Crystal, Space group, Theory, Remark, B_0 [GPa], measured
PbCdTe2, C2/m, MACE-MPA-0 (machine-learned potential), -, 39, -
In2PAs, "P-4m2, No. 115", PET-OMat-S (machine-learned potential), -, 53, -
SbRuO3, "R3c, No. 161", SevenNet-l3i5 (machine-learned potential), -, 138, -
rock-salt scandium nitride, "Fm-3m, No. 225", DFT-PBE, -, 195, "bulk modulus 221 GPa (powder, synchrotron XRD in a diamond anvil cell to 53.9 GPa)"
B2 RhAl, Pm-3m, DFT-PBE, -, 194, -
gold(III) oxide (Au2O3), "Fdd2, No. 43", DFT-PBE, -, 83, -
cubic SnTiO3, Pm-3m, DFT (LDA), -, 205, SnTiO3 (R-3): bulk modulus 23 GPa (synchrotron powder diffraction in a diamond anvil cell to 19 GPa)
B1 zinc oxide, -, DFT-PBE, -, 163, "bulk modulus 191 GPa (powder, 300 K, X-ray P-V-T Birch-Murnaghan fit)"
WMoS2Se2, "P-6m2, No. 187", GFN1-xTB (tight binding), doubtful: it relaxed to a cell whose proportions differ from the given one's by over 8%, 54, -
Ti2VPt, "Fm-3m, No. 225", DFT-PBEsol, -, 184, -
barium iron tantalate (Ba2FeTaO6), "P4/mmm, No. 123", PET-OMat-S (machine-learned potential), not the ground state, 142, -
InGa3Al2Sb6, "P3m1, No. 156", DFT-PBE, -, 44, -
In2GaAs3, "P3m1, No. 156", DFT-r2SCAN, -, 61, -
manganese ditelluride (MnTe2), "Fd-3m, No. 227", DFT-PBE, -, 25, MnTe2 (Pa-3): bulk modulus 34.6 GPa (high-pressure neutron powder diffraction)
CaSrZr2O6, Cmmm, DFT-PBEsol, -, 157, -
In2PSb, "P-4m2, No. 115", PET-OMat-S (machine-learned potential), -, 46, -